1. WMoNSi in Pmm2: r2SCAN+SOC V/N 12.8 Å^3/atom
2. rock-salt tantalum carbide in No. 225, under 8 GPa: CHGNet 0.3.0 (machine-learned potential) V/N 10.9 Å^3/atom; vs measured: TaC (Fm-3m) at ambient pressure: volume = 11.04 Å³/atom (diffraction)
3. ZB gallium arsenide: PBE V/N 23.9 Å^3/atom; vs measured: volume = 22.59 Å³/atom (diffraction)
4. Nb in Im-3m, -0.75% biaxial strain in the (001) plane: GFN1-xTB (tight binding) V/N 19.0 Å^3/atom; vs measured: unstrained Nb (Im-3m): volume = 18.56 Å³/atom (diffraction)